Simulation summary

formula  symmetry  case  theory  remark  result  lab value
beta-GaS  P6<sub>3</sub>/mmc, no. 194  2D slab, 4-layer  PBE0@PBE  -  calculated E<sub>gap</sub> 3.1 eV  GaS (hexagonal layered, P63/mmc): optical gap = 3.02 eV (few layers, film, 2 layers, UV-visible absorption spectroscopy)
RuO<sub>2</sub>  -  (100)-cut slab, ≈9-Å-thick layer  r2SCAN+rVV10  -  average DOS within approximately ±0.2 eV of the Fermi level 0.491 states/eV per atom  -
hcp In  -  -  PET-OMat-S (machine-learned potential)  -  cell volume per atom 28 Å³ per atom  In (I4/mmm): volume = 26.14 Å³/atom (diffraction)
rhombohedral Mn<sub>2</sub>NiAuSb<sub>2</sub>  R3m, no. 160  (11-20) surface plane, 4.3-Å-thick slab  PBEsol  doubtful: differences from other cells or methods may come from unequal k-meshes, smearings or other settings  largest local spin magnetic moment μ<sub>spin</sub> 3.884 μB  -
Ti2NbN3  I4/mmm  -  PET-OMAD-S (machine-learned potential)  -  frequency of the lowest Γ-point optical mode (negative values denote imaginary frequencies) -113.5 cm⁻¹  -
4H(b)-TaSe<sub>2</sub>  -  2D slab, 3-layer  LDA  doubtful  cleaving energy 0.5 J/m^2  -
HfZr2N4  I-42d  -  PET-OMat-S (machine-learned potential)  -  E<sub>form</sub> -1.5 eV atom⁻¹  -
rock salt MgO  -  -  SevenNet-0+D3(BJ) (machine-learned potential)  -  cell volume per atom 9 Å³ per atom  volume = 9.34 Å³/atom (diffraction)
trigonal CSi<sub>2</sub>  P3m1, no. 156  -  LDA  -  average DOS within approximately ±0.4 eV of the Fermi level 0.183 states/eV per atom  -
cubic Cu  Fm-3m, no. 225  (110) surface plane, 7.6-Å-thick slab  PBEsol+D3(BJ)  -  electron work function 4.6 eV  work function = 4.5 eV (single crystal, (110) face, angle-resolved photoemission)
C54 TiSi<sub>2</sub>  -  (010) surface plane, 6.2-Å-thick slab  PBE  -  average DOS within approximately ±0.2 eV of the Fermi level 0.627 states/eV per atom  -
α-W  -  (110) surface plane, 9.0-Å-thick slab  SevenNet-l3i5 (machine-learned potential)  -  E<sub>surf</sub> 3.2 J/m^2  W (Im-3m): mean surface energy = 2.9 J/m² (crystal-vapor)
orthorhombic TiVO<sub>4</sub>  Cmmm, no. 65  -  PBE  doubtful: it includes the strain energy of another functional's geometry  E<sub>form</sub> -2.7 eV atom⁻¹  -
ZrTiSe2Te2  Pm  sheet, 2 layers  LDA  doubtful  electron work function 5.2 eV  -
Fe2CoNi2  I4mm  -  PBEsol  -  E<sub>form</sub> 0.0 eV atom⁻¹  -
monoclinic SiGe<sub>2</sub>N<sub>4</sub>  P2<sub>1</sub>/m, no. 11  neutral vacant germanium site (site 2 of 2), periodic cell with 28 atoms  AM05  -  net spin magnetic moment per cell 3.938 μB; largest local spin magnetic moment μ<sub>spin</sub> 0.768 μB  -